Simulation summary

tetragonal hafnium oxide (100) (space group #137), 3.6 Å slab / r2SCAN (remark: doubtful: the cells may differ in a second way, such as a distortion that only some of them made, so their differences needn't come from the stated change) / calculated minimum direct band gap 4.511 eV; vs experiment: bulk HfO2 (monoclinic, P21/c): smallest direct gap 5.61 eV (powder, 300 K, diffuse reflectance)